DFT results

1. ZnSiN2 (space group P-6m2): rVV10 average DOS within approximately ±0.2 eV of the Fermi level 0.306 states/eV per atom, mean magnitude of the group velocity on the Fermi surface 4.320 10⁵ m/s
2. HfTaSe4 (space group P2/m), +2.4% biaxial strain parallel to (100): PBE+D3(BJ) cell volume per atom 23.3 Å3/atom
3. LuAgF4 (space group R-3m): PBE electron effective mass m* 0.56 m0
4. 3C-silicon carbide, under uniaxial strain of -0.5% in the [001] direction: PET-OMAD-S (machine-learned potential) cell volume per atom 10.3 Å3/atom [experimental value: unstrained SiC (F-43m): volume 10.35 Å³/atom (diffraction)]